First-principles data

cubic SrSnO3 (Pm-3m) / PBEsol / atomic volume: 13.4 A^3/atom; vs measured: SrSnO3 (Pnma): volume 13.07 Å³/atom (diffraction)
B3P2As (I-4m2), -1% uniaxial strain along [100] / LDA / m$_{h}$* (harmonic average over directions): 0.263 m_e / energy relative to the unstrained structure: 1.437 meV per atom / uniaxial stress σ (positive in tension): -3.784 GPa
theta-alumina (C2/m), (001)-plane biaxial strain: +2%, cell clamped out of plane / HSE06@PBE / calculated band gap: 5.94 eV; vs measured: unstrained Al2O3 (θ, C2/m): band gap 7.4 eV
In2VPO8 (Amm2), +2.4% biaxial strain in the (001) plane / r2SCAN / atomic volume: 13.2 A^3/atom
InN (F-43m) / LDA / total energy per atom referenced to the wurtzite (B4) structure: 10.56 meV per atom
ZrTiN2O (Cc), -3% biaxial strain in the (001) plane, other dimensions held / HSE06+D3(BJ)-ATM / calculated direct gap E$_{g}$,dir: 3.030 eV
ReNiAs (F$\bar{4}$3m) / PBEsol (remark: doubtful: differences from other cells or methods may come from unequal k-meshes, smearings or other settings; without LO-TO splitting) / maximum zone-center phonon frequency (no LO-TO splitting): 221 cm^-1
Sn$_{3}$SiGe$_{2}$ (Imm2), +1% (001) biaxial strain / PBEsol / longest Si bond length in the first coordination shell: 2.612 Å / strain perpendicular to the (001) plane: -0.957 %
Hf$_{6}$BSn$_{2}$ (P$\bar{6}$2m) / PBE / atomic volume: 20.1 A^3/atom
TaNbCo$_{6}$ (P4/mmm) / PBE / enthalpy of formation: -0.21 eV atom⁻¹
ZrSi$_{3}$C$_{4}$ (P3m1) / r2SCAN / electron effective mass: 0.28 m_e
CoPd (P$\bar{6}$m2) / PW91 / calculated band gap: 0.00 eV; vs measured: Pd0.5Co0.5 (alloy): band gap 0 eV (metallic, no gap)
Ta2V3CN4 (P3m1) / r2SCAN+rVV10 / atomic volume: 9.6 A^3/atom
SiGe (Pmma), under uniaxial strain of -1.6% in the [001] direction / PET-MAD-S 1.6 (machine-learned potential) (remark: without LO-TO splitting) / maximum zone-center phonon frequency (no LO-TO splitting): 485 cm^-1; vs measured: Si0.5Ge0.5 (diamond-type random alloy, Fd-3m): highest zone-centre phonon 490 cm⁻¹ (film, 300 K, Raman scattering)
Ti$_{3}$Mo$_{3}$C$_{2}$N$_{4}$ (P$\bar{3}$m1) / PET-MAD-S 1.6 (machine-learned potential) / bulk modulus: 280 GPa
Pd2GeSi (P4/mmm) / AM05 / atomic volume: 14.6 A^3/atom
CoNi$_{2}$Pt (P2/m) / LDA / density of states within about 0.2 eV of the Fermi energy: 1.403 states/eV per atom / avg. Fermi velocity v$_{F}$: 2.570 10⁵ m/s / near-E$_{F}$ spin polarization: -65.57 % / maximum spin magnetic moment on a single atom: 1.639 μ_B
GaAl$_{2}$As$_{3}$ (P3m1), (0001)-plane biaxial strain: +1.5%, cell clamped out of plane / PBEsol / softest optical mode frequency at q = 0 (negative if unstable): 59.57 cm^-1
CrFeCN (P3m1), -0.8% (0001) biaxial strain / PBE / cell length a: 3.287 Å / ρ: 5.807 g/cc / average nearest-neighbor distance ⟨d$_{NN}$⟩: 1.899 Å / smallest first-neighbour distance of nitrogen: 1.899 Å
SnSi2CGe2 (P3m1), +1% biaxial strain in the (0001) plane / LDA / energy relative to the unstrained structure: 2.669 meV per atom / direction-averaged in-plane stress σ$_{ip}$ (positive for tension): 2.241 GPa
AgAu$_{2}$N (P4/mmm) / PW91 (remark: without LO-TO splitting) / maximum zone-center phonon frequency (no LO-TO splitting): 473 cm^-1
SnCu3O4 (P2/m), at 1.5 GPa / WC / atomic volume: 12.3 A^3/atom
Ba$_{2}$F$_{3}$Cl (R3m), at the lattice parameters of Sr$_{2}$F$_{3}$Cl / PBEsol / static dielectric constant ε$_{0}$: 6.2
zinc metasilicate (Imm2) / PBE / atomic volume: 9.1 A^3/atom; vs measured: ZnSiO3 (C2/c): volume 11.05 Å³/atom (diffraction)
1T-HfS2 (P-3m1), +3.38% shear strain between [1-100] and [0001] / PBE+D3(BJ) / softest optical mode frequency at q = 0 (negative if unstable): 150.5 cm^-1 / mean clamped-ion dielectric constant: 9.043 / polarization-averaged long-wavelength refractive index: 3.007; vs measured: unstrained HfS2 (CdI2 type, P-3m1): electronic permittivity 5.3 (in the basal plane, 298 K, infrared reflectance); unstrained HfS2 (P-3m1): refractive index 2.49
Cu$_{2}$CdSiO$_{4}$ (P$\bar{3}$m1) / PBE (remark: doubtful) / density of states within about 0.2 eV of the Fermi energy: 0.371 states/eV per atom
HfZr$_{2}$GeO$_{8}$ (P$\bar{4}$m2), pressure: 16 GPa / PBEsol / atomic volume: 10.0 A^3/atom
gadolinium oxyselenide (I4/mmm) / PBEsol / maximum spin magnetic moment on a single atom: 6.776 μ_B
MgZn$_{2}$O$_{3}$ (Cm), -2% (001) biaxial strain / LDA / m$_{h}$* (harmonic average over directions): 0.721 m_e
ScBi2FeO6 (R3), +2% biaxial strain in the (0001) plane, other dimensions held / HSE06 / calculated band gap: 3.31 eV
Na$_{2}$BiPO$_{6}$ (R$\bar{3}$) / PBEsol (remark: doubtful) / m$_{h}$* (harmonic average over directions): 4.326 m_e
ZrO2 (P42/nmc) / GW (G0W0 from PBE) / calculated band gap: 5.51 eV; vs measured: band gap 5.8 eV (tetragonal)